HSE06@PBE predicts that AlGa3P4 [P-4m2, no. 115] has a calculated band gap of 2.24 eV.
PBE gives α-PbO2-type F2Zn a static dielectric constant of 8.5.
PET-OMAD-S (machine-learned potential) gives GeSi13 [R3m, no. 160] (-2% isotropic strain within the (0001) plane) an energy relative to the unstrained cell of 9.931 meV/atom and a mean in-plane stress, positive in tension of -4.016 GPa.
In experiments on NaNbO3 (Pm-3m), the volume is 12.24 Å³/atom (diffraction). PBE predicts that cubic NaNbO3 has a volume of 12.6 Å³/atom.